In experiments on LuZn (Pm-3m), the volume is 21.27 Å³/atom (diffraction). LDA+U gives CsCl-type LuZn a volume of 19.4 Å³/atom.

PET-MAD-S 1.6 (machine-learned potential) gives CaIr$_2$As$_2$ (space group I4/mmm) (remark: without LO-TO splitting) a highest-frequency Γ mode without LO–TO splitting of 259 cm^-1.

PBEsol gives MgCdZn2Se4 (space group P-42m) a volume of 24.6 Å³/atom.

PBEsol gives Pb4Se3Te (space group Imm2) a volume of 36.1 Å³/atom.

HSE12s predicts that BaLa$_2$Ca$_3$ (space group P4/mmm) has a near-Fermi-level density of states (DOS, window half-width ≈ 0.4 eV) of 1.221 states/eV per atom.

PBEsol gives HfZr2NbN4 (space group P3m1) a near-Fermi-level density of states (DOS, window half-width ≈ 0.2 eV) of 0.363 states/eV per atom, a modulus of rigidity (Hill average) of 161.2 GPa, a VRH-averaged elastic modulus E of 406.8 GPa, a single-crystal elastic constant C11 of 522.3 GPa, a single-crystal elastic constant C12 of 157.3 GPa and a single-crystal elastic constant C13 of 162.2 GPa.

r2SCAN gives Mg4ZnSe5 (space group R3m) (remark: without LO-TO splitting) a highest-frequency Γ mode without LO–TO splitting of 336 cm^-1.

PET-OMat-S (machine-learned potential) gives Pt2PdGa (space group P4/mmm) a modulus of rigidity (Hill average) of 46.39 GPa, a VRH-averaged elastic modulus E of 128.3 GPa, a single-crystal elastic constant C11 of 258.9 GPa, a single-crystal elastic constant C12 of 127.3 GPa, a single-crystal elastic constant C13 of 162.9 GPa and a single-crystal elastic constant C33 of 214.0 GPa.

When ZrN (Fm-3m) is measured, the bulk modulus is 248 GPa. PBEsol predicts that rock-salt ZrN has a bulk modulus of 271 GPa.

LDA predicts that Ba2RuAgC (space group P4/mmm) has a heat of formation of 0.14 eV atom⁻¹.

r2SCAN predicts that In$_2$AlP$_2$As (space group P$\bar{3}$m1) has a heat of formation of -0.18 eV atom⁻¹.

PBEsol gives PbWO3 (space group Pm-3m) a Poisson's ratio (Hill) of 0.412, an isotropic aggregate V$_P$ of 4.879 km s⁻¹, a polycrystalline transverse sound velocity of 1.884 km s⁻¹ and an elastic Debye temperature θ$_D$ of 273.0 K.

PBEsol gives MgTiIrIn (space group F$\bar{4}$3m) (remark: doubtful) a mean clamped-ion dielectric constant of 22.42 and a mean long-wavelength refractive index of 4.735.

HSE06 gives BaRuAs (space group P4/nmm) (+1% biaxial strain in the (001) plane) a frequency of the lowest Γ-point optical mode (negative values denote imaginary frequencies) of 62.66 cm^-1.

HSE06 gives Rh$_4$Bi$_4$Se$_3$S (space group R3) a density of 10.27 g/cm^3, a mean NN distance of 2.558 Å, a cell length a of 8.827 Å, a c of 10.90 Å, a mean bond length at the Se site for 4-fold coordination of 2.579 Å and a mean bond length at the S site for 4-fold coordination of 2.528 Å.

optB86b-vdW gives Mg$_2$Y$_3$Zn (space group P$\bar{3}$m1) a near-Fermi-level density of states (DOS, window half-width ≈ 0.2 eV) of 1.183 states/eV per atom.

r2SCAN gives B2 NiMn a magnetic moment per atom of 2.42 Bohr magnetons per atom.

HSE06 predicts that Nb$_2$Ga (space group P$\bar{6}$2m) has a calculated VBM–CBM gap of 0.00 eV.

PBEsol predicts that CaMgSe$_2$ (space group R3m) has an effective mass of electrons of 0.73 m₀.

In the lab, NaHSe (II, R-3m) shows a formation enthalpy of -116.3 kJ/mol, or -0.4018 eV/atom. RPA@r2SCAN predicts that NaHSe (space group I4mm) has a heat of formation of -0.66 eV atom⁻¹.

optPBE-vdW gives Ag2HgGeTe4 (space group I-42m) (+0.5% biaxial strain in the (100) plane) an E$_{strained}$ − E$_{unstrained}$ of 0.156 meV/atom and an avg. in-plane stress (+ = tension) of 0.166 GPa.

r2SCAN+SOC predicts that Ta$_2$RuV$_2$N$_5$ (space group P3m1) has a near-Fermi-level density of states (DOS, window half-width ≈ 0.2 eV) of 0.359 states/eV per atom.

PET-OMAD-S (machine-learned potential) predicts that Zr$_2$RuAl$_3$ (space group R$\bar{3}$m) has a single-crystal elastic constant C44 of 73.01 GPa, a Poisson's ratio (Hill) of 0.288, an isotropic aggregate V$_P$ of 5.964 km s⁻¹, a polycrystalline transverse sound velocity of 3.256 km s⁻¹ and an elastic Debye temperature θ$_D$ of 422.7 K.

When unstrained Li2O (Fm-3m) is measured, the volume is 8.18 Å³/atom (diffraction). PBEsol gives Li$_2$O (space group P4$_2$/mnm) (biaxially strained by +1% in the (001) plane) a volume of 9.5 Å³/atom.

r2SCAN+SOC predicts that Co$_3$MgC (space group Pm$\bar{3}$m) (constrained to the Co$_3$ZnC lattice) has a near-Fermi-level density of states (DOS, window half-width ≈ 0.2 eV) of 0.495 states/eV per atom, a largest atomic spin magnetic moment of 0.523 μB and a maximum absolute site-resolved orbital moment m$_{orb}$ of 0.035 μB.

PBEsol predicts that SrVF6 (space group R-3m) (+1% biaxial strain in the (11-20) plane) (remark: without LO-TO splitting) has a highest-frequency Γ mode without LO–TO splitting of 618 cm^-1.

PBEsol gives ZrPtCu2 (space group P4/mmm) (remark: without LO-TO splitting) a highest-frequency Γ mode without LO–TO splitting of 210 cm^-1.

r2SCAN predicts that MgCdTe2 (space group P-4m2) (+1.2% biaxial strain in the (001) plane) has a calculated direct gap E$_g$,dir of 1.945 eV.

r2SCAN predicts that FrInO$_2$ (space group I$\bar{4}$2d) (+2% strain along the [100] axis, no transverse cell relaxation) has a static dielectric constant of 13.8.

r2SCAN gives Fe$_6$Pt$_4$NiPd (space group I4/mmm) a heat of formation of -0.25 eV atom⁻¹.

MACE-MPA-0 (machine-learned potential) gives Cd$_2$GeSiAs$_4$ (space group I$\bar{4}$2m) a single-crystal elastic constant C44 of 22.26 GPa, a largest normal-mode wavenumber at the simulation cell's Brillouin-zone center of 320.6 cm^-1, a Poisson's ratio (Hill) of 0.369, an isotropic aggregate V$_P$ of 3.756 km s⁻¹, a polycrystalline transverse sound velocity of 1.712 km s⁻¹ and an elastic Debye temperature θ$_D$ of 194.4 K.

Experiment gives unstrained ZnO (P63mc) a = 3.25, c = 5.204 Å (bulk). Experiment gives unstrained ZnO (zincite, P63mc) a density of 5.7 g/cm³. r2SCAN gives wurtzite ZnO (biaxially strained by +1.6% in the (11$\bar{2}$0) plane) a cell length a of 3.264 Å, a c of 5.314 Å, a density of 5.607 g/cm^3, a mean NN distance of 1.985 Å, a minimum distance from O to its nearest neighbors of 1.985 Å and a maximum first-shell O–neighbour separation r$_{max}$ of 1.990 Å.